Simulation summary

We ran DFT (r2SCAN) on hexagonal AgSnTi [P6_3/mmc, No. 194] and found that its mass per unit volume is 8.061 g cm⁻³, its mean nearest-neighbour distance is 2.797 Å, its cell parameter a is 4.641 Å, its lattice constant c is 6.061 Å and its average of the 14 shortest interatomic distances from the Ti site is 3.072 Å.
We ran DFT (r2SCAN) on hexagonal AsTa2 [P-62m, No. 189] and found that its mass per unit volume is 14.49 g cm⁻³, its mean nearest-neighbour distance is 2.643 Å, its cell parameter a is 7.171 Å, its lattice constant c is 3.373 Å and its avg. 1NN shell distance (Ta site) is 2.910 Å.
When tetragonal MgPt4SbZn [P4/mmm, No. 123] is calculated with DFT (r2SCAN), the mass per unit volume is 14.03 g cm⁻³, the mean nearest-neighbour distance is 2.710 Å, the cell parameter a is 4.004 Å, the lattice constant c is 7.325 Å and the average of the 12 shortest interatomic distances from the Zn site is 2.749 Å.
We ran DFT (r2SCAN) on orthorhombic CHf2NTi2 [Cmmm, No. 65] and found that its mass per unit volume is 9.305 g cm⁻³, its mean nearest-neighbour distance is 2.154 Å, its cell parameter a is 7.033 Å, its cell length b is 7.605 Å, its lattice constant c is 3.195 Å and its average of the 3 shortest interatomic distances from the Ti site is 2.121 Å.
When tetragonal lithium aluminum telluride [I-42d, No. 122] is calculated with DFT (r2SCAN), the mass per unit volume is 3.978 g cm⁻³, the mean nearest-neighbour distance is 2.665 Å, the cell parameter a is 6.389 Å, the lattice constant c is 11.83 Å and the average of the 4 shortest interatomic distances from the Li site is 2.774 Å. Experimentally, LiAlTe2 (I-42d) has a = 6.351, c = 11.691 Å.
We ran DFT (r2SCAN) on trigonal GaIn6LuN8 [P3m1, No. 156] and found that its mass per unit volume is 7.139 g cm⁻³, its mean nearest-neighbour distance is 2.123 Å, its cell parameter a is 3.519 Å, its lattice constant c is 22.68 Å and its average of the 4 shortest interatomic distances from the Lu site is 2.168 Å.
We ran DFT (r2SCAN) on L12 TiIr3 [Pm-3m] (+1% biaxial strain in the (001) plane) and found that its mass per unit volume is 17.98 g cm⁻³, its mean nearest-neighbour distance is 2.723 Å, its minimum first-shell distance around Ti is 2.723 Å, its maximum first-shell bond length around titanium is 2.750 Å and its strain along the (001) plane normal is -0.975 %.
We ran DFT-PBEsol on trigonal In3PSTe [P3m1, No. 156] and found that its mass per unit volume is 6.332 g cm⁻³, its mean nearest-neighbour distance is 2.796 Å, its cell parameter a is 4.040 Å, its lattice constant c is 9.925 Å and its average of the 6 shortest interatomic distances from the P site is 2.742 Å.
When hexagonal GeSc2 [P6_3/mmc, No. 194] is calculated with DFT (r2SCAN), the mass per unit volume is 4.603 g cm⁻³, the mean nearest-neighbour distance is 2.828 Å, the cell parameter a is 4.774 Å, the lattice constant c is 5.942 Å and the average of the 11 shortest interatomic distances from the Ge site is 3.000 Å.
When LuIn3C6N12 [R3] is calculated with DFT (r2SCAN), the mass per unit volume is 3.990 g cm⁻³, the mean nearest-neighbour distance is 1.405 Å, the cell parameter a is 6.139 Å, the lattice constant c is 29.06 Å, the Lu–neighbour distance averaged over the 6 closest atoms is 2.289 Å and the In–neighbour distance averaged over the 6 closest atoms is 2.246 Å.
We ran DFT (r2SCAN) on 3C-silicon carbide [F-43m, No. 216] (+1.5% biaxial strain in the (110) plane) and found that its mass per unit volume is 3.139 g cm⁻³, its mean nearest-neighbour distance is 1.895 Å, its minimum first-shell distance around Si is 1.895 Å, its maximum first-shell bond length around silicon is 1.911 Å and its strain along the (110) plane normal is -0.375 %. Measurements on unstrained SiC (β, F-43m) find a density of 3.15 g/cm³ (single crystal, whisker).
We ran DFT (r2SCAN) on Ti3N [Cmmm] and found that its mass per unit volume is 4.778 g cm⁻³, its mean nearest-neighbour distance is 2.061 Å, its cell parameter a is 4.357 Å, its cell length b is 8.476 Å, its lattice constant c is 2.967 Å and its average of the 6 shortest interatomic distances from the N site is 2.074 Å.
When rhombohedral NbO8W3 [R3m, No. 160] is calculated with r²SCAN+D3(BJ), the mass per unit volume is 9.224 g cm⁻³, the mean nearest-neighbour distance is 2.028 Å, the cell parameter a is 5.706 Å, the lattice constant c is 14.80 Å, the Nb–neighbour distance averaged over the 6 closest atoms is 2.073 Å and the W–neighbour distance averaged over the 6 closest atoms is 2.028 Å.
When trigonal BiCsF6Zn [P312, No. 149] is calculated with DFT (r2SCAN), the mass per unit volume is 4.593 g cm⁻³, the mean nearest-neighbour distance is 2.180 Å, the cell parameter a is 5.852 Å and the average of the 6 shortest interatomic distances from the Zn site is 2.045 Å.
When trigonal Al3As2N [P3m1, No. 156] is calculated with DFT (r2SCAN), the mass per unit volume is 3.694 g cm⁻³, the mean nearest-neighbour distance is 2.175 Å, the cell parameter a is 3.717 Å, the lattice constant c is 9.198 Å and the avg. 1NN shell distance (Al site) is 2.267 Å.
When monoclinic ordered Zr0.75Ti0.25AuAl [C2/m, No. 12] is calculated with DFT (r2SCAN), the mass per unit volume is 9.419 g cm⁻³, the mean nearest-neighbour distance is 2.687 Å, the cell parameter a is 14.69 Å, the cell length b is 4.449 Å, the lattice constant c is 7.712 Å and the β angle of the conventional unit cell is 121.6 °.
We ran DFT (r2SCAN) on monoclinic ordered Ba0.5Sr1.5Au2Sn [C2, No. 5] and found that its mass per unit volume is 8.383 g cm⁻³, its mean nearest-neighbour distance is 3.021 Å, its cell parameter a is 7.998 Å, its cell length b is 9.256 Å, its lattice constant c is 8.001 Å and its β angle of the conventional unit cell is 107.6 °.
We ran hybrid DFT (HSE06) on rhombohedral F6LuNa3 [R3, No. 146] and found that its mass per unit volume is 4.076 g cm⁻³, its mean nearest-neighbour distance is 2.183 Å, its cell parameter a is 5.754 Å, its lattice constant c is 15.26 Å and its average of the 4 shortest interatomic distances from the F site is 2.295 Å.
When In2Ga5As7 [R3m] is calculated with DFT (r2SCAN), the mass per unit volume is 5.368 g cm⁻³, the mean nearest-neighbour distance is 2.474 Å, the cell parameter a is 4.095 Å, the lattice constant c is 70.48 Å and the average of the 4 shortest interatomic distances from the As site is 2.512 Å.
We ran DFT (r2SCAN) on rhombohedral ordered Ga0.75Al0.25P0.5Sb0.5 [R3m, No. 160] and found that its mass per unit volume is 4.576 g cm⁻³, its mean nearest-neighbour distance is 2.459 Å, its cell parameter a is 4.109 Å, its lattice constant c is 40.32 Å and its average of the 4 shortest interatomic distances from the Sb site is 2.593 Å.
We ran DFT (r2SCAN) on monoclinic cadmium nitride [C2/m, No. 12] and found that its mass per unit volume is 8.014 g cm⁻³, its mean nearest-neighbour distance is 2.277 Å, its cell parameter a is 15.18 Å, its cell length b is 3.477 Å, its lattice constant c is 8.784 Å and its β angle of the conventional unit cell is 101.6 °. In the lab, Cd3N2 (Ia-3) shows a density of 7.67 g/cm³.
When orthorhombic As2B3In2Sb3 [Imm2, No. 44] is calculated with DFT (r2SCAN), the mass per unit volume is 5.861 g cm⁻³, the mean nearest-neighbour distance is 2.352 Å, the cell parameter a is 3.854 Å, the cell length b is 3.908 Å, the lattice constant c is 29.24 Å and the average of the 4 shortest interatomic distances from the B site is 2.290 Å.
We ran DFT (r2SCAN) on Na2AgAuF8 [Fmmm] and found that its mass per unit volume is 5.175 g cm⁻³, its mean nearest-neighbour distance is 2.010 Å, its cell parameter a is 7.806 Å, its cell length b is 7.923 Å, its lattice constant c is 10.43 Å and its Ag–neighbour distance averaged over the 4 closest atoms is 1.928 Å.
When tetragonal PdSr2 [I4/mmm, No. 139] is calculated with DFT (r2SCAN), the mass per unit volume is 4.489 g cm⁻³, the mean nearest-neighbour distance is 3.227 Å, the cell parameter a is 3.808 Å, the lattice constant c is 14.37 Å and the average of the 8 shortest interatomic distances from the Pd site is 3.227 Å.